Simulation summary

- BaGeAs₂O₈ in C2/m, no. 12, biaxially strained by -1% in the (001) plane: HSE06 computed direct gap Eg,dir 5.298 eV, ΔE vs. the undeformed cell 1.731 meV atom⁻¹, avg. in-plane stress (+ = tension) -1.976 GPa
- BN in P-6m2, +0.5% uniaxial strain along [0001]: rVV10 cell volume per atom 9.1 Å³/atom; vs expt.: unstrained BN (F-43m): volume 5.91 Å³/atom (diffraction)
- Mg2HfS3O in Cm: r2SCAN (remark: without LO-TO splitting) highest-frequency Γ mode without LO–TO splitting 547 cm^-1
- ZnSnSbBi in R3m, no. 160: MS2 electronic density of states near the Fermi level (within about 0.2 eV) 0.191 states/eV per atom, average electron speed at the Fermi level 5.653 10⁵ m/s
- chromium tin oxide CrSnO₂ in P6₃/mmc, no. 194, +1.5% biaxial (112̄0) strain at constant perpendicular cell length: PET-OMat-S (machine-learned potential) lowest zone-center optical phonon frequency (negative if imaginary) 40.04 cm^-1
- ScGe₂InSe₅ in P3m1, no. 156: LDA electronic density of states near the Fermi level (within about 0.2 eV) 0.300 states/eV per atom
- gallium aluminum sulfide Ga₂Al₃S₈ in C2/m, no. 12: PBEsol enthalpy of formation -0.86 eV per atom
- Mg2Sc6O in Fm-3m: r2SCAN cell volume per atom 21.0 Å³/atom
- zirconium titanium aluminum silicide Zr₃Ti₃Al₂Si in P6̄2m, no. 189: PBEsol+DMFT largest paramagnetic-state d-shell local moment at long times 0.225 μ_B, maximum equal-time d-shell moment 1.644 μ_B, mass enhancement factor 1.136
- Cd₂MnICl₅ in Cm, no. 8: rVV10 bulk modulus 21 GPa
- NiB in Cmcm, -4.5% uniaxial strain along [010], other dimensions held: MACE-MPA-0 (machine-learned potential) (remark: without LO-TO splitting) highest-frequency Γ mode without LO–TO splitting 783 cm^-1
- Ti-Pd-Ag compound Ti₂PdAg in Fm3̄m, no. 225: PBEsol cell volume per atom 16.0 Å³/atom
- Ba-Au-Cu-Zn compound BaAuCuZn in R3m, no. 160: r²SCAN+SOC enthalpy of formation -0.39 eV per atom
- osmium arsenide Os₃As₂ in P3̄m1, no. 164: HSE06 electronic density of states near the Fermi level (within about 0.2 eV) 0.463 states/eV per atom
- InGa3As2Sb2 in R3m, +3% biaxial strain in the (11-20) plane: r²SCAN0+SOC cell volume per atom 28.0 Å³/atom
- Cs6OS2 in P-3m1: DD-PBE0 computed band gap Eg 3.80 eV
- 3R-NbS₂ in R3m, no. 160, sheared by +3% between the [112̄0] and [0001] axes: HSE12s computed band gap Eg 0.00 eV; vs expt.: unstrained NbS2 (2H, P63/mmc): band gap 0 eV (a metal, no gap)
- Zr-Zn-Ga compound Zr₂ZnGa₃ in R3̄m, no. 166: HSE12s+SOC computed band gap Eg 0.00 eV
- ordered Sn₀.₇₅Ge₀.₂₅O₂ in P4̄m2, no. 115: DD-r²SCANH computed band gap Eg 4.08 eV
- Mg-Sc-Cu compound MgScCu₄ in F4̄3m, no. 216, under uniaxial strain of -2% in the [111] direction: r2SCAN cell volume per atom 14.2 Å³/atom
- Mg6AgGa in I4/mmm: optB86b-vdW electronic density of states near the Fermi level (within about 0.2 eV) 0.349 states/eV per atom
- ZnAsSe₂S in P1̄, no. 2: MACE-MPA-0+D3(BJ) (machine-learned potential) bulk modulus 37 GPa
- Ba₂ZnSeO₆ in Fm3̄m, no. 225, biaxially strained by -1.2% in the (001) plane: B1WC computed band gap Eg 1.25 eV
- gold silicide AuSi in Immm, no. 71: MACE-MPA-0 (machine-learned potential) (remark: without LO-TO splitting) highest-frequency Γ mode without LO–TO splitting 390 cm^-1